First-principles data

formula  space group  case  experiment  method  result
wurtzite mercury(II) telluride  -  -  HgTe (F-43m): volume 33.70 Å³/atom (diffraction)  Stillinger-Weber (force field)  atomic volume 33.7 Å^3/atom
(100) Nb6WPd surface  I4/mmm  film thickness 4.6 Å  -  HSE12  E_vac − E_F 4.29 eV